DFT (PBEsol) predicts that Nb4CN3 (Pm-3m) has a ΔEf of -1.06 eV/atom.
AM05 gives TiP (P-6m2) (remark: doubtful: it includes the strain energy of another functional's geometry) a ΔEf of -1.05 eV/atom. In experiments on TiP (hexagonal, P63/mmc), the formation enthalpy is -283 kJ/mol (298 K).
optB88-vdW predicts that TeSe (P63mc) (remark: doubtful: it includes the strain energy of another functional's geometry) has a ΔEf of 0.37 eV/atom.
LAK gives SnZrSr2O6 (P4/mbm) (remark: doubtful: it includes the strain energy of another functional's geometry) a ΔEf of -3.12 eV/atom.
DFT (PBE) predicts that chalcopyrite ZnGeSb2 (I-42d) has a ΔEf of -0.02 eV/atom.
vdW-DF-C09 gives Cu2Ni2Mn (I4/mmm) (remark: doubtful: it includes the strain energy of another functional's geometry) a ΔEf of 0.14 eV/atom.
revPBE gives In2GaAlAs4 (Cm) (remark: doubtful: it includes the strain energy of another functional's geometry) a ΔEf of -0.32 eV/atom.
r2SCAN meta-GGA predicts that TaW2N3 (Immm) (remark: doubtful: it includes the strain energy of another functional's geometry) has a ΔEf of -0.20 eV/atom.
PBE+U predicts that Ni2Bi2BaO7 (R32) has a ΔEf of -1.54 eV/atom.
PET-OMat-S (machine-learned potential) gives wurtzite GaN a ΔEf of -0.52 eV/atom. When it is measured, the formation enthalpy is -160 kJ/mol (298 K, thermochemical tables).
PBE+U gives AgEu2Ge3 (Fddd) a ΔEf of -0.53 eV/atom.
DFT (PBE) predicts that AlGaNP (P3m1) has a ΔEf of -0.37 eV/atom.
MACE-MPA-0+D3(BJ) (machine-learned potential) predicts that Ti2SrBaO6 (P4/mmm) has a ΔEf of -3.35 eV/atom.
r2SCAN meta-GGA predicts that FeCu2SSe2 (P3m1) (remark: doubtful: it includes the strain energy of another functional's geometry) has a ΔEf of -0.15 eV/atom.
DFT-LDA predicts that BiSb3Se3Te3 (Cm) (remark: doubtful: it includes the strain energy of another functional's geometry) has a ΔEf of -0.15 eV/atom.
DFT (PBE) predicts that TiC (P63/mmc) (remark: doubtful: it includes the strain energy of another functional's geometry) has a ΔEf of -0.31 eV/atom. Experiment gives TiC (Fm-3m) a formation enthalpy of -184.5 kJ/mol (298 K).